Computed values

hexagonal GeS in P6_3mc, No. 186 | HSE06 | calculated VBM–CBM gap 0.48 eV [experimental value: GeS (Pnma): band gap = 1.8 eV (300 K)]
hexagonal KZnP in P6_3/mmc, No. 194 | HSE06 | calculated VBM–CBM gap 1.67 eV
cubic CuGaCl4 in P-43n, No. 218 | HSE06 | calculated VBM–CBM gap 4.05 eV
monoclinic CuHgInTe3 in Cm, No. 8 | HSE06 | calculated VBM–CBM gap 0.53 eV
tetradymite (Bi2Te2S) in R-3m | HSE06 | calculated VBM–CBM gap 0.66 eV [experimental value: band gap = 0.22 eV (polycrystal, from the Seebeck coefficient against temperature)]
orthorhombic Ti4PdZnGa10 in Immm, No. 71 | r²SCAN | calculated VBM–CBM gap 0.00 eV
tetragonal Ca4MgSe5 in I4/m, No. 87 | r²SCAN | calculated VBM–CBM gap 2.66 eV
monoclinic Sc4V6C9 in P2/m, No. 10 | r²SCAN | calculated VBM–CBM gap 0.00 eV
W2Co3Si in P63/mmc | PBEsol | calculated VBM–CBM gap 0.00 eV
monoclinic Na2B5C2N3 in C2, No. 5 | HSE06 | calculated VBM–CBM gap 1.90 eV
CuZn2AlS4 in Pc | HSE06 | calculated VBM–CBM gap 3.05 eV
cubic BiRhSe in P2_13, No. 198 | HSE06 | calculated VBM–CBM gap 0.72 eV
orthorhombic CeNiCu in Pnma, No. 62 | PBEsol | calculated VBM–CBM gap 0.00 eV
orthorhombic BiScSe3 in Pnma, No. 62 | r2SCAN+rVV10 | calculated VBM–CBM gap 1.34 eV
MgZnO2 in Pmc21 | HSE06 | calculated VBM–CBM gap 3.86 eV [experimental value: Mg0.5Zn0.5O (alloy): band gap = 4.5 eV (film)]
Zn2Ga2S5 in P1 | HSE06 | calculated VBM–CBM gap 2.80 eV
BaTe in R-3m | r2SCAN+rVV10 | calculated VBM–CBM gap 1.70 eV
triclinic CuIn2Al2F15 in P-1, No. 2 | HSE06 | calculated VBM–CBM gap 3.70 eV
monoclinic Cs2Li2SeS in C2/m, No. 12 | HSE06 | calculated VBM–CBM gap 3.37 eV
tetragonal AcTh2NbO8 in I-42m, No. 121 | HSE06 | calculated VBM–CBM gap 5.20 eV
orthorhombic ThZr2N4 in Pnma, No. 62 | r²SCAN | calculated VBM–CBM gap 0.75 eV
Tl3InSn3O12 in P-1 | HSE06 | calculated VBM–CBM gap 1.55 eV
rhombohedral Ni18Ge7Si2 in R3m, No. 160 | r²SCAN | calculated VBM–CBM gap 0.00 eV
monoclinic Bi2Hf24Zr11Ge11O96 in C2, No. 5 | r²SCAN | calculated VBM–CBM gap 1.33 eV
hexagonal Ba3Co(CN)3 in P6_3/m, No. 176 | G0W0 with spin-orbit coupling | calculated VBM–CBM gap 1.42 eV
orthorhombic Mo4TlB4 in Immm, No. 71 | r²SCAN | calculated VBM–CBM gap 0.00 eV
cubic RbBaBiTeO6 in F-43m, No. 216 | HSE06 | calculated VBM–CBM gap 2.49 eV
cubic Cu3Tl2S2 in I2_13, No. 199 | r2SCAN+rVV10 | calculated VBM–CBM gap 0.00 eV
CuTa8Mo7O32 in Fmmm | r2SCAN+U | calculated VBM–CBM gap 0.50 eV
triclinic Ba2Sc2(B2O5)(BO3)2 in P-1, No. 2 | HSE06 | calculated VBM–CBM gap 6.24 eV
cubic Nb3Cr3N in Fd-3m, No. 227 | r²SCAN | calculated VBM–CBM gap 0.00 eV
CsAlTe2 in C2/m | HSE06 | calculated VBM–CBM gap 2.58 eV